When LaBiSc2O6 (space group Pmc21) is calculated with HSE06, the magnetization M is 0.00 μ_B/atom.
When PdPtS4 (space group P21/c) is calculated with HSE06 with spin-orbit coupling, the HSE06 direct–fundamental gap difference including SOC is 0.76 eV and the Eg(HSE06) − Eg(HSE06+SOC) is 0.03 eV.
When the BaIn4O7(110) surface (space group Cmcm) is calculated with r2SCAN, the E_surf is 0.97 J m⁻².
When Ca2InTaO6 (space group P21/c) is calculated with HSE06, the mean atomic volume is 12.5 Å³/atom.
We ran r2SCAN+rVV10 on AgHfIrS4 (space group Imma) and found that its B0 is 99 GPa.
When Na2Zn3O4 (space group C2/c) is calculated with r2SCAN, the shear modulus G is 33 GPa and the Young's modulus E is 85 GPa.
When VPt3 (space group Pm-3m) is calculated with r2SCAN, for its lowest face, the E_surf is 1.93 J m⁻² and the work function Φ is 5.15 eV.
We ran r2SCAN+rVV10 on Ag12Cd12ScGa11Te36 (space group Cm) (without spin polarization) and found that its mean atomic volume is 31.8 Å³/atom.
We ran r2SCAN on Ni3Ga3Ge2 (space group R3m) and found that its enthalpy of formation is -0.29 eV per atom.
When HfZr3C4 (space group R-3m) is calculated with r2SCAN, the magnetization M is 0.00 μ_B/atom.
We ran r2SCAN+rVV10 on In4SnSe2S6 (space group Pmma) and found that its calculated Eg is 1.08 eV.
When the Sr7Ta2O12(100) surface (space group P2/c) is calculated with r2SCAN (remark: on (100), C next to Sr, H to O), the energy of dissociatively adsorbed CH4 with adjacent fragments, using the r²SCAN functional is 0.68 eV.
When clinopyroxene ZnSiO3 is calculated with r2SCAN, the mean atomic volume is 11.1 Å³/atom. Measurements on it find a volume of 11.05 Å³/atom (diffraction).
We ran r2SCAN on Ca2MoRe2O12 (space group C2/c) and found that its B0 is 43 GPa.
We ran r2SCAN on Ba2BiVO6 (space group Cmc21) and found that its shear modulus G is 17 GPa and its Young's modulus E is 45 GPa.
We ran HSE06 on zinc-blende CdS (space group F-43m) and found that its calculated Eg is 2.14 eV. In the lab, it shows a band gap of 2.41 eV (cubic).
When NbGeAs (space group Pnma) is calculated with r2SCAN, the mean atomic volume is 17.0 Å³/atom.
We ran HSE06 on BeSiSb2 (space group I-42d) and found that its calculated Eg is 0.93 eV.
When Hf3Zr5N8 (space group R-3m) is calculated with r2SCAN, the mean atomic volume is 11.9 Å³/atom.
When Ti2MoReRh2C3 (space group R3m) is calculated with r2SCAN, the B0 is 278 GPa.
We ran r2SCAN+rVV10 on Ta2Mo2O11 (space group R-3m) and found that its B0 is 55 GPa.
We ran r2SCAN on Mo2Ir2B (space group P63/mmc) and found that its mean atomic volume is 13.3 Å³/atom.
When CaCdCo6F16 (space group I422) is calculated with r2SCAN+U, the magnetization M is 0.25 μ_B/atom.
When ZnHfTa2O8 (space group C2/c) is calculated with HSE06 (remark: without LO-TO splitting), the maximum zone-center phonon frequency (no LO-TO splitting) is 860 cm⁻¹.
When Sr3Mg3Al8 (space group Immm) is calculated with r2SCAN, the B0 is 49 GPa.
We ran HSE06 on K2Zn(SeO4)2·6H2O (space group P21/c) and found that its mean atomic volume is 11.5 Å³/atom.
When Cs23AlTh12Se36 (space group Cm) is calculated with HSE06, the calculated Eg is 1.68 eV.
We ran r2SCAN on Sr2GeO4 (space group Pnma) and found that its density is 4.96 g/cm³, its E_compound − E_competing phases is 23 meV per atom and its E_coh per atom is 5.41 eV per atom.
We ran PBEsol on TbPtSn (space group P-62m) (remark: 4f moments left out) and found that its magnetization M is 0.00 μ_B/atom.
We ran HSE06 on double perovskite Sr2MgTeO6 (space group I4/m) and found that its calculated Eg is 4.58 eV.
When Ni6Nb2Mo2O17 (space group R32) is calculated with r2SCAN+U+rVV10 (remark: the magnetic order is undecided), the magnetization M is 0.15 μ_B/atom.
When Co2Sc2O7 (space group Fd-3m) is calculated with r2SCAN, the enthalpy of formation is -2.34 eV per atom.